Within PBE, NaLiNb2O6 in R3 (+1.6% biaxial strain in the (11-20) plane, other dimensions held) is found to have a calculated band gap of 3.22 eV.
2H-WSe2 in P6_3/mmc (-2% biaxial strain in the (0001) plane) was studied in PBE+D3(BJ), where its lattice constant a equals 3.215 Å, its lattice constant c equals 12.89 Å, its density equals 9.836 g/cm³, its mean distance to the nearest neighbour equals 2.525 Å, its shortest distance from Se to its first shell of neighbours equals 2.525 Å and its longest distance from Se to its first shell of neighbours equals 2.525 Å. Experimentally, unstrained WSe2 (P63/mmc) has a = 3.28 Å and a density of 9.32 g/cm³.
Within r²SCAN+rVV10, graphite (C) in P6_3/mmc is found to have a volume of 8.7 Å³ per atom. Measurements on it find a volume of 8.82 Å³/atom (diffraction).
Within PBEsol, Fe2Si3 in P-4c2 (on the lattice of Ru2Si3) is found to have a mean distance to the nearest neighbour of 2.318 Å and a mean distance from the Fe site to its first shell of neighbours of 2.599 Å.
Ba2ZrTiO6 in P4/mmm (at 8 GPa) was studied in rev-vdW-DF2 (remark: doubtful), where its electron effective mass equals 0.66 electron masses.
Ge2SnTiO6 in Amm2 was studied in PBE, where its hole mass (harmonic mean over directions) equals 0.893 m_e.
Within HSE06+D3(BJ), TiSiC2 in R3m (+1.6% uniaxial strain along [11-20]) is found to have a calculated band gap of 2.02 eV.
Within PBEsol, a sheet of WTe2 is found to have an ionization energy of 4.74 eV.
Cd4SSe2Te in Pm (-0.75% uniaxial strain along [010]) was studied in PBE, where its lattice constant a equals 7.215 Å, its lattice constant b equals 4.381 Å, its lattice constant c equals 7.665 Å, its density equals 5.259 g/cm³, its mean distance to the nearest neighbour equals 2.648 Å and its shortest distance from Te to its first shell of neighbours equals 2.800 Å.
1T-HfS2 was studied in PBE+D3(BJ), where its volume equals 21.6 Å³ per atom.
SiO2 in P2_13 was studied in PBE, where its calculated band gap equals 5.59 eV. Experiment gives SiO2 (phase not stated) a band gap of 9.0 eV (300 K).
α′-FeCo was studied in PBEsol, where its volume equals 11.0 Å³ per atom. When it is measured, the volume is 11.66 Å³/atom (diffraction).
TiSi3C4 in P-4m2 was studied in PBEsol, where its formation energy equals -0.15 eV per atom.
Bi3ScO6 in P3m1 was studied in r2SCAN, where its electron effective mass equals 0.61 electron masses.
Within LDA, NaCl-type AgCl (+2% biaxial strain in the (001) plane, other dimensions held) (remark: without LO-TO splitting) is found to have a highest zone-center phonon of 131 cm⁻¹. Measurements on unstrained AgCl (Fm-3m) find a highest zone-centre phonon of 119 cm⁻¹ (25 K, far-infrared reflection).
Be3VO4 in Pm-3m was studied in r2SCAN, where its volume equals 7.4 Å³ per atom.
Within LDA, InBNP in P3m1 is found to have a density of states within about 0.2 eV of the Fermi level of 0.221 states/eV per atom.
Within PBE, Ga7AlN8 in Cm (-1% uniaxial strain along [010]) is found to have a hole mass (harmonic mean over directions) of 0.466 m_e, an energy relative to the unstrained cell of 1.070 meV/atom and a uniaxial stress, positive in tension of -2.864 GPa.
SrCa6Cd in P4/mmm was studied in PBEsol, where its density equals 2.454 g/cm³, its mean distance to the nearest neighbour equals 3.563 Å, its lattice constant a equals 5.630 Å, its lattice constant c equals 9.404 Å and its mean distance from the Cd site to its 12 nearest neighbours equals 3.626 Å.
SbInSe2Te in R3m was studied in PBE (remark: doubtful: the gap is so narrow that the bands may be crossed or inverted), where its calculated band gap equals 0.12 eV.
Within PBE, Si2GeO6 in C2 (-0.8% biaxial strain in the (010) plane) is found to have a volume of 13.4 Å³ per atom.
Within r2SCAN, MgZnSi2O6 in C2/c (+1.5% shear strain between [100] and [010]) is found to have an electron effective mass of 0.47 electron masses.
Within HSE03, WMoSi4 in P2 is found to have a calculated smallest direct gap of 0.900 eV.
Within mBJ, Hf2ZrGeO8 in Cm (on the lattice of Hf2TiGeO8) (remark: doubtful) is found to have an electron effective mass of 2.09 electron masses.
Within PBE, HfGeO4 in P-4m2 (remark: doubtful: the cell is unstable against strain in DFT) is found to have an elastic constant C11 of 238.9 GPa, an elastic constant C12 of 259.6 GPa, an elastic constant C13 of 72.86 GPa, an elastic constant C33 of 179.1 GPa and an elastic constant C44 of -662.5 GPa.
Mg2AsI in P3m1 (-2.25% biaxial strain in the (10-10) plane, other dimensions held) was studied in PET-OMat-S (machine-learned potential), where its energy relative to the unstrained cell equals 8.826 meV/atom and its mean in-plane stress, positive in tension equals -2.437 GPa.
Within PET-MAD-S 1.6 (machine-learned potential), OsTcO6 in P4/mmm (at 16 GPa) is found to have a volume of 12.2 Å³ per atom.
BAlP2 in P-4m2 was studied in MACE-MPA-0 (machine-learned potential), where its elastic constant C44 equals 56.02 GPa.
Within MACE-MPA-0 (machine-learned potential), NiBi2HfO6 in R3 (remark: without LO-TO splitting) is found to have a highest zone-center phonon of 659 cm⁻¹.
Sc3InN4 in I4/mmm was studied in PET-MAD-S 1.6 (machine-learned potential), where its elastic constant C44 equals 154.0 GPa, its Poisson's ratio (Hill average) equals 0.206, its longitudinal speed of sound in a polycrystal equals 8.287 km/s, its transverse speed of sound in a polycrystal equals 5.044 km/s and its elastic Debye temperature equals 731.6 K.
rutile GeO2 in P4_2/mnm (+0.8% uniaxial strain along [100]) was studied in rigid-ion Morse (force field), where its lowest optical phonon at the zone centre (negative if imaginary) equals 218.1 cm⁻¹.
Within rSCAN, Pb3CdSe4 in C2/m (+3% biaxial strain in the (100) plane) (remark: doubtful) is found to have a hole mass (harmonic mean over directions) of 0.284 m_e.